formula & space group & case & functional & remark & result & observed \\
\hline
WCu$_{2}$S$_{2}$Se$_{2}$ & Fmm2 & - & PBE+D3(BJ) & - & lattice parameter a 7.622 angstrom; unit-cell edge length b 7.815 angstrom; lattice constant c 10.18 angstrom; volumetric mass density 5.841 g cm⁻³; average nearest-neighbor distance 2.298 angstrom; shortest Se–X distance (X in the first shell) 2.374 angstrom & - \\
Al$_{3}$Pt$_{2}$ & P$\bar{3}$m1 & under an applied pressure of 16 GPa & DFT (PBE) & - & lattice parameter a 4.115 angstrom; lattice constant c 5.098 angstrom; volumetric mass density 10.46 g cm⁻³; average nearest-neighbor distance 2.457 angstrom; shortest Pt–X distance (X in the first shell) 2.441 angstrom; longest Pt–X distance (X = first-shell neighbor) 2.917 angstrom & Al3Pt2 (Ni2Al3 type, P-3m1) at ambient pressure: a = 4.207, c = 5.173 Å (powder XRD with LaB6 standard); Al3Pt2 (phase not stated) at ambient pressure: density = 9.862 g/cm³ (phase stable below 1794 K, X-ray) \\
SnPbTe$_{2}$ & Pmma & -0.5% equibiaxial strain in (001) & DFT (r2SCAN) & - & lattice parameter a 7.851 angstrom; unit-cell edge length b 4.459 angstrom; lattice constant c 7.790 angstrom; volumetric mass density 7.076 g cm⁻³; average nearest-neighbor distance 3.223 angstrom; shortest Sn–X distance (X in the first shell) 3.200 angstrom & - \\
GaIn$_{3}$Se$_{4}$ & I$\bar{4}$2m & +1% equibiaxial strain in (001) & DFT-LDA & - & lattice parameter a 7.882 angstrom; lattice constant c 6.409 angstrom; volumetric mass density 6.089 g cm⁻³; average nearest-neighbor distance 2.640 angstrom; shortest In–X distance (X in the first shell) 2.588 angstrom; longest In–X distance (X = first-shell neighbor) 3.391 angstrom & - \\
GaScYN$_{3}$ & P3m1 & +0.75% equibiaxial strain in (0001) & DFT (PBE) & - & lattice parameter a 3.292 angstrom; lattice constant c 7.749 angstrom; volumetric mass density 5.606 g cm⁻³; average nearest-neighbor distance 2.274 angstrom; shortest Sc–X distance (X in the first shell) 2.255 angstrom; longest Sc–X distance (X = first-shell neighbor) 2.317 angstrom & - \\
Co$_{7}$Hf$_{4}$Ge$_{6}$ & Im$\bar{3}$m & - & DFT (PBEsol) & - & lattice parameter a 7.737 angstrom; volumetric mass density 11.20 g cm⁻³; average nearest-neighbor distance 2.478 angstrom; shortest Ge–X distance (X in the first shell) 2.394 angstrom; longest Ge–X distance (X = first-shell neighbor) 2.457 angstrom & - \\
B2 AlCo & - & under an applied pressure of 3 GPa & DFT (PBE) & - & lattice parameter a 2.836 angstrom; volumetric mass density 6.257 g cm⁻³; average nearest-neighbor distance 2.456 angstrom; shortest Co–X distance (X in the first shell) 2.456 angstrom; longest Co–X distance (X = first-shell neighbor) 2.456 angstrom; ΔV/V$_{0}$ -1.603 % & AlCo (CsCl type, Pm-3m) at ambient pressure: a = 2.86 Å; AlCo (Pm-3m) at ambient pressure: density = 6.04 g/cm³ \\
Tb4CoAg & F-43m & - & DFT (PBE) & - & lattice parameter a 13.35 angstrom & - \\
HfRu2IrO8 & C2/m & - & DFT (PBE) & - & lattice parameter a 9.274 angstrom; unit-cell edge length b 6.283 angstrom; lattice constant c 4.658 angstrom; volumetric mass density 8.576 g cm⁻³; average nearest-neighbor distance 1.987 angstrom; cell angle beta (conventional cell) 90.48 deg & - \\
Si$_{2}$CGe & P3m1 & - & DFT (PBE) & - & lattice parameter a 3.486 angstrom; lattice constant c 11.80 angstrom; volumetric mass density 3.765 g cm⁻³; average nearest-neighbor distance 2.069 angstrom & - \\
Ga$_{4}$InP$_{4}$Sb & R3m & under uniaxial strain of +1% in the [0001] direction & DFT (PBEsol) & - & lattice parameter a 3.994 angstrom; lattice constant c 49.67 angstrom; volumetric mass density 4.641 g cm⁻³; average nearest-neighbor distance 2.406 angstrom; shortest In–X distance (X in the first shell) 2.500 angstrom; longest In–X distance (X = first-shell neighbor) 2.555 angstrom & - \\
EuCo$_9$P$_4$ & I4/mcm & - & PBE+U & - & lattice parameter a 7.669 angstrom; lattice constant c 11.44 angstrom & - \\
VTiO$_{3}$ & R$\bar{3}$ & -1% equibiaxial strain in (0001) & DFT (PBE) & not the ground state & lattice parameter a 4.988 angstrom; lattice constant c 14.21 angstrom; volumetric mass density 4.779 g cm⁻³; average nearest-neighbor distance 1.982 angstrom; shortest Ti–X distance (X in the first shell) 1.972 angstrom; longest Ti–X distance (X = first-shell neighbor) 2.079 angstrom & - \\
InAgClBr & Amm2 & - & rev-vdW-DF2 & - & lattice parameter a 3.954 angstrom; unit-cell edge length b 4.074 angstrom; volumetric mass density 4.995 g cm⁻³; average nearest-neighbor distance 2.787 angstrom & - \\
CrTiN$_{2}$ & P$\bar{3}$m1 & -1% equibiaxial strain in (0001) & DFT (PBEsol) & - & lattice parameter a 2.926 angstrom; lattice constant c 14.21 angstrom; volumetric mass density 6.050 g cm⁻³; average nearest-neighbor distance 2.051 angstrom; shortest Ti–X distance (X in the first shell) 2.076 angstrom; longest Ti–X distance (X = first-shell neighbor) 2.091 angstrom & - \\
Ni$_{6}$VNb & C2/m & under uniaxial strain of +2% in the [001] direction & DFT (PBEsol) & - & lattice parameter a 8.072 angstrom; unit-cell edge length b 3.500 angstrom; lattice constant c 7.207 angstrom; volumetric mass density 9.032 g cm⁻³; average nearest-neighbor distance 2.481 angstrom; shortest Nb–X distance (X in the first shell) 2.532 angstrom & - \\
LiBO2 & P21/c & -1.5% uniaxial strain along [001] & DFT (PBEsol) & - & lattice parameter a 5.873 angstrom; unit-cell edge length b 4.371 angstrom; lattice constant c 6.309 angstrom; volumetric mass density 2.264 g cm⁻³; average nearest-neighbor distance 1.498 angstrom; shortest Li–X distance (X in the first shell) 1.928 angstrom & LiBO2 (monoclinic, infinite BO2 chains, P21/c): a = 5.853, b = 4.346 Å (single crystal, P2_1/c setting, single-crystal XRD, on the paper's own axes); unstrained LiBO2 (P21/c): density = 2.18 g/cm³ \\
ZnMgO$_{2}$ & R3m & - & DFT (PBEsol) & - & lattice parameter a 3.234 angstrom; lattice constant c 15.71 angstrom; volumetric mass density 4.260 g cm⁻³; average nearest-neighbor distance 1.969 angstrom; shortest O–X distance (X in the first shell) 1.965 angstrom; longest O–X distance (X = first-shell neighbor) 1.986 angstrom & - \\
TiPb$_{2}$SiO$_{6}$ & P4/mmm & under an applied pressure of 7.5 GPa & DFT (PBE) & - & lattice parameter a 5.335 angstrom; lattice constant c 3.886 angstrom; volumetric mass density 8.803 g cm⁻³; average nearest-neighbor distance 2.013 angstrom; shortest Pb–X distance (X in the first shell) 2.667 angstrom; longest Pb–X distance (X = first-shell neighbor) 2.710 angstrom & - \\
ZnSiN$_{2}$ & P3m1 & +3% equibiaxial strain in (11$\bar{2}$0) & DFT (PBE) & - & lattice parameter a 3.130 angstrom; lattice constant c 5.429 angstrom; volumetric mass density 4.481 g cm⁻³; average nearest-neighbor distance 1.803 angstrom; shortest Zn–X distance (X in the first shell) 1.971 angstrom; longest Zn–X distance (X = first-shell neighbor) 2.235 angstrom & - \\
CoFe$_{3}$B$_{2}$ & Fmm2 & under uniaxial strain of +2.4% in the [010] direction & DFT (PBE) & - & lattice parameter a 4.185 angstrom; unit-cell edge length b 7.255 angstrom; lattice constant c 7.110 angstrom; volumetric mass density 7.633 g cm⁻³; average nearest-neighbor distance 2.140 angstrom; shortest Co–X distance (X in the first shell) 2.171 angstrom & - \\
AgLiS & Cmcm & - & DFT (PBEsol) & doubtful & lattice parameter a 4.619 angstrom; Li-site bond length averaged over the 3 nearest neighbours 2.446 angstrom & - \\
Ti$_{3}$Hf$_{2}$B$_{2}$C$_{3}$ & Cm & - & DFT (PBE) & - & lattice parameter a 10.12 angstrom; unit-cell edge length b 4.563 angstrom; lattice constant c 7.181 angstrom; volumetric mass density 7.872 g cm⁻³; average nearest-neighbor distance 2.207 angstrom; cell angle beta (conventional cell) 134.7 deg & - \\
V$_{3}$MnAg$_{2}$O$_{8}$ & P31c & - & PBE+U & - & lattice parameter a 6.020 angstrom; lattice constant c 11.76 angstrom & - \\